Formula & Space group & Case & Functional & Result & experiment \\
\hline
InZr$_2$AsS$_2$ & P$\bar{3}$m1, no. 164 & (0001) surface, slab: large & RPBE & adsorption energy of CO by RPBE 0.02 eV & - \\
cristobalite-type GeO$_2$ & P4$_1$2$_1$2, no. 92 & - & HSE & volume 15.6 Å³ per atom & GeO2 (P42/mnm): volume = 9.22 Å³/atom (diffraction) \\
Li$_2$HfO$_3$ & C2/c, no. 15 & - & r²SCAN & bulk modulus 115 GPa & - \\
DyY$_3$S$_6$ & P2$_1$/m, no. 11 & - & r2SCAN+rVV10 & shear modulus 34 GPa; Young's modulus 90 GPa & - \\
B20 RuGe & P2$_1$3, no. 198 & - & r²SCAN & density 10.09 g/cm³; cohesive energy 5.35 eV/atom & - \\
Mg$_9$Sb$_2$AsN$_3$ & P4/mmm, no. 123 & - & r2SCAN+rVV10 & volume 15.8 Å³ per atom & - \\
PdSb$_{32}$O$_{47}$ & P1, no. 1 & - & HSEsol & density 5.97 g/cm³; energy above competing phases 29 meV/atom & - \\
Cs2NaGdH6 & Fm-3m & - & r²SCAN & energy of formation -0.35 eV per atom & - \\
NaCl-type SrTe & - & - & r2SCAN+rVV10 & energy of formation -2.04 eV per atom & - \\
Hg2OCl2 & P21/c & - & HSE & calculated least direct gap 2.00 eV; calculated band gap with spin-orbit coupling 1.93 eV & - \\
IrSbO3 & R-3, no. 148 & Sn dopant on a Sb site (Sn_Sb) & r2SCAN+rVV10, against HSE06's band edges & defect's acceptor level, above the valence-band top 0.19 eV; defect's deepest level, from the nearer band edge 0.19 eV; peak energy of the acceptor's emission 1.76 eV; defect's classical barrier to capture 9.82 eV & - \\
Bi2O3 & P-421c & - & HSE & calculated band gap 2.86 eV & band gap = 2.58 eV (β, tetragonal) \\